Calculated properties

Formula; Space group; Case; measured; Theory; Remark; Result
Ga2NSb; Pm; -; -; PBEsol+D3(BJ); -; mean density of states in a window of roughly ±0.4 eV centred on E_F 0.242 states/eV per atom
ordered Hf0.5Zr0.5O; P321; -; -; PBEsol; -; mean density of states in a window of roughly ±0.4 eV centred on E_F 0.075 states/eV per atom
Ta3AlC2; P63/mmc; -; -; SCAN; -; mean density of states in a window of roughly ±0.4 eV centred on E_F 0.177 states/eV per atom
Al10Cu4Ru; R-3m; +0.8% equibiaxial strain in (0001); -; PBE; -; mean density of states in a window of roughly ±0.4 eV centred on E_F 0.339 states/eV per atom
MoNb2S8W; Pmm2; -; -; LDA; doubtful; mean density of states in a window of roughly ±0.4 eV centred on E_F 0.443 states/eV per atom
Ga8ScTaTi4; C2/m; ε_[001] = -3%, uniaxial; -; LDA; -; mean density of states in a window of roughly ±0.4 eV centred on E_F 0.672 states/eV per atom
YMn6Sn6; P6/mmm; +2.4% uniaxial strain along [0001]; unstrained YMn6Sn6 (P6/mmm): ordered moment = 1.95 μB (single crystal, for Mn, 1.5 K, single-crystal neutron diffraction); SCAN; -; "mean density of states in a window of roughly ±0.4 eV centred on E_F 0.709 states/eV per atom; DOS spin polarization near E_F -39.98 %; maximum spin magnetic moment on a single atom 3.317 μ_B"
Si3C2Ge; Cmc21; -; -; PBE; -; mean density of states in a window of roughly ±0.4 eV centred on E_F 0.176 states/eV per atom
HfN6Zr5; C2/m; -; -; r2SCAN; -; mean density of states in a window of roughly ±0.4 eV centred on E_F 0.306 states/eV per atom
MoO9Re2; P4/mmm; ε_[110] = -2%, uniaxial; -; PBE; -; "mean density of states in a window of roughly ±0.4 eV centred on E_F 0.173 states/eV per atom; strain-induced change in total energy 3.949 meV/atom; tension-positive uniaxial stress -4.410 GPa"
Ni; -; FM; Ni (Fm-3m): ordered moment = 0.62 μB (for Ni, neutron scattering); AM05; -; "mean density of states in a window of roughly ±0.4 eV centred on E_F 1.519 states/eV per atom; DOS spin polarization near E_F -67.89 %; maximum spin magnetic moment on a single atom 0.689 μ_B"
ordered SnS0.75Te1.25; Pm; -; -; r2SCAN; -; mean density of states in a window of roughly ±0.4 eV centred on E_F 0.236 states/eV per atom